{"formula": "Hf2O6Zr", "sg": "#164", "case": "P = 10 GPa", "xc": "GGA-PBE", "hole conductivity effective mass (directional harmonic mean) [m_0]": 0.714}
{"formula": "BaHfO2S", "sg": "#123", "case": "in the PbHfO2S lattice", "xc": "HSE06@PBE", "theoretical E_g^dir [eV]": 3.792}
{"formula": "CoIrMnSi", "sg": "#216", "xc": "GGA-PBEsol", "mass density [g/cm3]": 11.43, "average nearest-neighbor distance ⟨d_NN⟩ [angstrom]": 2.508, "unit-cell edge length a [angstrom]": 5.792, "mean Ir-site bond distance (CN = 8) [angstrom]": 2.508}
{"formula": "Cs4F12PtRu", "sg": "#164", "xc": "r²SCAN", "magnetization M [μB/atom]": 0.11}
{"formula": "Al2O3", "sg": "#160", "xc": "r²SCAN", "hole conductivity effective mass (directional harmonic mean) [m_0]": 0.805}
{"formula": "fcc Al", "xc": "r²SCAN", "elastic modulus C44 [GPa]": 50.54, "experiment": "C44 28 GPa (fcc, single crystal, 298 K)"}
{"formula": "Pb2SSe", "case": "nanosheet", "xc": "HSE06@PBE", "theoretical E_g^dir [eV]": 1.766}
{"formula": "GeO8Ti3", "sg": "#71", "xc": "HSE", "theoretical E_g^dir [eV]": 3.051}
{"formula": "Fe6ZnSi", "sg": "P2/m", "case": "-0.8% uniaxial strain along [100]", "xc": "GGA-PBE", "magnetization M [μB/atom]": 1.65}
{"formula": "C2Ge2Si3Ta", "sg": "#8", "xc": "GFN1-xTB (tight binding)", "remark": "doubtful: it relaxed to a cell whose proportions differ from the given one's by over 8%; without LO-TO splitting", "ω_max(Γ) [cm^-1]": 838}
{"formula": "Pb4SSeTe2", "sg": "Pm", "case": "at 0.5 GPa", "xc": "HSE", "theoretical E_g^dir [eV]": 1.179}
{"formula": "FeO", "sg": "#225", "case": "(001) in-plane biaxial strain of +2%", "xc": "GGA-PBEsol", "magnetization M [μB/atom]": 1.97}
{"formula": "Br3Cs2I3Sn", "sg": "#42", "case": "(001) in-plane biaxial strain of +2.25%", "xc": "HSE", "theoretical E_g^dir [eV]": 1.429, "experiment": "unstrained Br3Cs2I3Sn (cubic, Fm-3m): band gap 1.43 eV"}
{"formula": "1T-S2W", "xc": "GFN1-xTB (tight binding)", "B_0 [GPa]": 62, "experiment": "S2W (P63/mmc): bulk modulus 61 GPa"}
{"formula": "B4N3Sb", "sg": "P3m1", "xc": "GGA-PBEsol", "mass density [g/cm3]": 4.859, "average nearest-neighbor distance ⟨d_NN⟩ [angstrom]": 1.671, "unit-cell edge length a [angstrom]": 2.656, "unit-cell edge length c [angstrom]": 11.58, "mean Sb-site bond distance (CN = 4) [angstrom]": 2.592}
{"formula": "GeRu4Si3", "sg": "#146", "xc": "GGA-PBEsol", "B_0 [GPa]": 221}
{"formula": "GeO4Zr", "sg": "#115", "xc": "GGA-PBEsol", "remark": "doubtful", "hole conductivity effective mass (directional harmonic mean) [m_0]": 1.587}
{"formula": "FRb", "sg": "#194", "xc": "SevenNet-0 (machine-learned potential)", "cell volume per atom [Å³ per atom]": 27.8, "experiment": "FRb (Fm-3m): volume 22.43 Å³/atom (diffraction)"}
{"formula": "CdIMgP", "sg": "#156", "case": "(0001) biaxial strain, ε_∥ = +1%, ε_⊥ = 0", "xc": "LDA", "remark": "without LO-TO splitting", "ω_max(Γ) [cm^-1]": 397}
{"formula": "TiZn2", "sg": "Fd-3m", "case": "started as Fd-3m", "xc": "GGA-PBEsol", "mass density [g/cm3]": 6.832, "average nearest-neighbor distance ⟨d_NN⟩ [angstrom]": 2.628, "unit-cell edge length a [angstrom]": 7.029, "shortest distance between zinc and a neighbouring atom [angstrom]": 2.485}
{"formula": "Ga2AlP3", "sg": "Cc", "case": "+2.25% uniaxial strain along [001], other dimensions held", "xc": "HSE06@PBE", "theoretical energy band gap [eV]": 2.23}
{"formula": "antifluorite Li2Te", "case": "P = 6 GPa", "xc": "HSE06@PBE", "theoretical E_g^dir [eV]": 4.778}
{"formula": "ZrS2", "case": "sheet, -1.5% uniaxial strain along a shortest lattice vector", "xc": "LDA", "lowest optical phonon frequency at Γ (imaginary shown as negative) [cm^-1]": 165.4}
{"formula": "Ba2O6PbTi", "sg": "#38", "case": "under +4.5% shear between [001] and [010]", "xc": "GGA-PBEsol", "theoretical E_g^dir [eV]": 1.226}